Task: estimate the PET-OMat-S+D3(BJ) (machine-learned potential) result for Bi2Na2S3Se in Imm2 (-0.8% uniaxial deformation along [001]).
Answer: volume 23.3 Å³/atom

Q: What does GGA-PBE give for Sc2InGaO6 (scandium indium gallium oxide) in R3 (ordered, space group R3, 23% unlike pairs)?
A: The calculated band gap is 3.02 eV.

Task: estimate the GGA-PBEsol result for Li2MnTa3O8 (lithium manganese tantalum oxide) in R3m (+1% uniaxial deformation along [0001]).
Answer: density of states within about 0.4 eV of the Fermi level 0.285 states/eV per atom, spin polarisation near the Fermi level 5.91 %, largest spin moment on one atom 4.142 μB, energy relative to the unstrained cell 0.312 meV/atom and uniaxial stress, positive in tension 1.245 GPa

Task: estimate the PBE+D3 result for SiSe2 in Ibam (-2.4% uniaxial strain along [001]).
Answer: hole mass (harmonic mean over directions) 1.427 m_e, energy relative to the unstrained cell 4.431 meV/atom and uniaxial stress, positive in tension -2.036 GPa

Q: What does RPBE give for B20 CoSi in P213?
A: The volume is 11.2 Å³/atom.

Q: What does GGA-PBEsol give for MoNbCo4 intermetallic in F-43m?
A: The formation energy is -0.09 eV/atom.

Task: estimate the MACE-MPA-0 (machine-learned potential) result for In3AlGaP5 (indium aluminum gallium phosphide) in Cm.
Answer: lowest optical phonon at the zone centre (negative if imaginary) 62.12 cm⁻¹

Task: estimate the r2SCAN meta-GGA result for KScTi2O6 (potassium scandium titanium oxide) in Amm2.
Answer: calculated smallest direct gap 3.492 eV

Task: estimate the PET-OMat-S (machine-learned potential) result for ordered Sc0.8In0.2N in Immm.
Answer: formation energy -1.50 eV/atom

Q: What does PBE+D3(BJ) give for wurtzite InAs in P63mc?
A: The volume is 28.6 Å³/atom.
When InAs (F-43m) is measured, the volume is 27.79 Å³/atom (diffraction).

Task: estimate the GGA-PBEsol result for Ni4Cu5Sn3 in P3m1.
Answer: lattice constant a 4.207 Å, lattice constant c 10.32 Å, density 9.541 g/cm³ and mean distance to the nearest neighbour 2.541 Å

Q: What does PET-OMat-S (machine-learned potential) give for ordered Ta0.2Nb0.8C in P-6m2?
A: The shear modulus (Hill average) is 85.88 GPa, the Young's modulus (Hill average) is 232.9 GPa, the elastic constant C11 is 417.3 GPa, the elastic constant C12 is 176.7 GPa, the elastic constant C13 is 171.2 GPa and the elastic constant C33 is 572.1 GPa.

Q: What does r2SCAN meta-GGA give for NbMoGe2Si2 in F222?
A: The volume is 14.9 Å³/atom.

Task: estimate the HSE06@PBE result for MgSbF5 in P21/c (+0.8% (010) biaxial strain).
Answer: calculated smallest direct gap 5.596 eV

Q: What does GFN1-xTB (tight binding) give for In2GaAlP4 in R3m?
A: The volume is 23.9 Å³/atom.

Task: estimate the revTPSS result for Zr2N2O in Cc.
Answer: calculated smallest direct gap 2.116 eV